Computed values

1. BaAg2TiF8 [P2/m], Ga substituting for Ti, 1 in 4: r²SCAN cell parameter a 4.556 Å, b lattice parameter 7.534 Å, c 5.427 Å, average bond length at the dopant site (6 nearest neighbors) 1.908 Å, relative change in volume per atom -1.874 %
2. FeIr3 [P4/mmm], Mo at the Ir position (site 1 of 2), substitution level 1/24: PBEsol cell parameter a 3.765 Å, c 3.773 Å, average bond length at the dopant site (12 nearest neighbors) 2.661 Å, relative change in volume per atom 0.050 %
3. CoPdO3 [R-3]: r²SCAN cell parameter a 4.958 Å, c 13.88 Å
4. Co4GaSe8 [I-4m2]: r²SCAN cell parameter a 7.104 Å, c 10.06 Å
5. distrontium cuprate (Sr2CuO3) [Immm], Si at the Cu position, substitution level 1/5: r²SCAN cell parameter a 3.476 Å, b lattice parameter 4.071 Å, c 12.47 Å, average bond length at the dopant site (4 nearest neighbors) 1.708 Å, relative change in volume per atom 1.637 %
6. Pd8CuGe2 [Immm]: r²SCAN cell parameter a 4.037 Å, b lattice parameter 6.983 Å, c 11.57 Å, crystal density 10.80 g/cm3, ⟨d_NN⟩ 2.583 Å, smallest interatomic separation 2.574 Å
7. InGa3N2As2 [R3m], Si at the N position (next to 3 Ga and 1 In), substitution level 1/8: r²SCAN cell parameter a 3.668 Å, c 37.81 Å, average bond length at the dopant site (4 nearest neighbors) 2.405 Å, relative change in volume per atom 2.890 %
8. MgRhPdZn [F-43m]: r²SCAN cell parameter a 6.101 Å, crystal density 8.747 g/cm3, ⟨d_NN⟩ 2.642 Å, smallest interatomic separation 2.642 Å
9. Mg2Ga2Al3 [C2/m]: r²SCAN cell parameter a 9.509 Å, b lattice parameter 4.019 Å, c 6.679 Å, crystal density 3.511 g/cm3, ⟨d_NN⟩ 2.625 Å, β angle of the conventional unit cell 94.74 degrees
10. Ni4AgCu4Sn3 [Cm]: r²SCAN cell parameter a 13.79 Å, b lattice parameter 3.738 Å, c 7.774 Å
11. Ta2W, (110) slab, thickness ≈ 9 Å, indexed as {611} in the underlying cubic cell: PBEsol cell parameter a 4.596 Å, b lattice parameter 7.024 Å, ⟨d_NN⟩ 2.646 Å, vertical height h between the lowest and highest atoms 8.431 Å
12. InGaS3 [P61], V substituting for Ga, 1 in 6: r²SCAN cell parameter a 6.791 Å, c 18.06 Å, average bond length at the dopant site (4 nearest neighbors) 2.297 Å, relative change in volume per atom 0.491 %
13. ZrRhCuSi2 [I-4m2]: r²SCAN cell parameter a 3.774 Å, c 10.33 Å, crystal density 7.082 g/cm3, ⟨d_NN⟩ 2.451 Å, smallest interatomic separation 2.305 Å
14. Ta5Mo4Pt [P4/mmm]: r²SCAN cell parameter a 3.243 Å, c 15.89 Å, crystal density 14.74 g/cm3, ⟨d_NN⟩ 2.769 Å, smallest interatomic separation 2.727 Å
15. Cd7ZnSe5Te3 [Pm], As at the Se position (site 2 of 5), substitution level 1/10: r²SCAN cell parameter a 7.566 Å, b lattice parameter 4.401 Å, c 14.52 Å, average bond length at the dopant site (4 nearest neighbors) 2.603 Å, relative change in volume per atom -0.301 %
16. NaInSe2 [R-3m]: HSE06 cell parameter a 3.991 Å, c 20.99 Å, crystal density 5.087 g/cm3, ⟨d_NN⟩ 2.833 Å, avg. distance from In to its 6 NNs 2.768 Å; vs measured: a = 3.972, c = 20.89 Å (powder, X-ray diffraction)
17. Ta3Nb4C7 [R-3m], Ti at the Ta position (site 2 of 2), x_Ti = 16.7%: r²SCAN cell parameter a 3.158 Å, c 54.12 Å, average bond length at the dopant site (6 nearest neighbors) 2.202 Å, relative change in volume per atom -0.580 %
18. In2GeSTe2 [I4mm]: r²SCAN cell parameter a 4.247 Å, c 17.87 Å, crystal density 6.072 g/cm3, ⟨d_NN⟩ 2.791 Å, smallest interatomic separation 2.503 Å
19. Ca2AgZn2P3 [P6_3/mmc], S at the P position (4-fold site), substitution level 1/18: r²SCAN cell parameter a 4.177 Å, c 21.14 Å, average bond length at the dopant site (4 nearest neighbors) 2.662 Å, relative change in volume per atom 0.126 %
20. α-lead(II) oxide, Na at the Pb position, substitution level 1/16: r2SCAN+rVV10 cell parameter a 3.980 Å, c 4.965 Å, average bond length at the dopant site (4 nearest neighbors) 2.275 Å, relative change in volume per atom -0.826 %
21. BaO3 [Aea2]: HSE06 cell parameter a 6.018 Å, b lattice parameter 7.059 Å, c 6.400 Å
22. MgFeSn2O6 [R3]: r²SCAN cell parameter a 5.295 Å, c 14.14 Å
23. Cd2Zn5Te7 [R3m]: r²SCAN cell parameter a 4.403 Å, c 76.06 Å
24. HfTa2Nb3N6 [P-6m2], S substituting for N (next to 6 Nb), 1 in 24: r²SCAN cell parameter a 3.002 Å, c 16.89 Å, average bond length at the dopant site (6 nearest neighbors) 2.347 Å, relative change in volume per atom 1.948 %
25. GaAlBAs3 [Imm2]: HSE06 cell parameter a 3.764 Å, b lattice parameter 3.778 Å, c 16.54 Å, crystal density 4.691 g/cm3, ⟨d_NN⟩ 2.300 Å, smallest interatomic separation 2.193 Å
26. La2PdCuO6, (11-20) slab, around 8 Å in thickness: PBEsol cell parameter a 5.437 Å, b lattice parameter 7.829 Å, ⟨d_NN⟩ 2.027 Å, vertical height h between the lowest and highest atoms 7.650 Å
27. Ta5Mo3 [C2/m]: r²SCAN cell parameter a 10.29 Å, b lattice parameter 3.220 Å, c 9.278 Å
28. La4HfAs5 [I4]: r²SCAN cell parameter a 9.496 Å, c 6.093 Å, crystal density 6.702 g/cm3, ⟨d_NN⟩ 2.868 Å, smallest interatomic separation 2.748 Å
29. Sc5In2N7 [C2/m], Hf at the Sc position (site 1 of 3), substitution level 1/10: r²SCAN cell parameter a 10.64 Å, b lattice parameter 3.231 Å, c 9.676 Å, average bond length at the dopant site (6 nearest neighbors) 2.218 Å, relative change in volume per atom 0.098 %
30. fluorite-type PtSn2 [Fm-3m], Pb at the Sn position, substitution level 1/16: r²SCAN cell parameter a 6.501 Å, average bond length at the dopant site (4 nearest neighbors) 2.903 Å, relative change in volume per atom 0.795 %
31. In5Ga3TeSe7 [Pm], As substituting for Se (site 1 of 7), 3.57% As: r2SCAN+D3(BJ) cell parameter a 6.909 Å, b lattice parameter 3.963 Å, c 16.58 Å, average bond length at the dopant site (3 nearest neighbors) 2.578 Å, relative change in volume per atom -0.568 %
32. rock salt hafnium nitride [Fm-3m], Mn at the Hf position, x_Mn = 3.7%: PBEsol cell parameter a 4.497 Å, average bond length at the dopant site (6 nearest neighbors) 2.274 Å, relative change in volume per atom -0.306 %